## GeS2 (Fdd2)
r²SCAN results
V/N: 27.8 Å³ per atom
experiment: volume = 24.82 Å³/atom (diffraction)

## PbGe2Br6, sheet
HSE06 results
ionisation energy: 7.09 eV

## Cu6Zn5Al (Cmmm), (010) surface, 18.9 Å film
SOGGA results
remark: doubtful: it includes the strain energy of another functional's geometry
surface energy σ: 1.54 J m-2

## A15 niobium-germanium, Li substituting for Nb, 1 in 24
SOGGA results
DOS near E_F (about ±0.4 eV): 0.924 states/eV per atom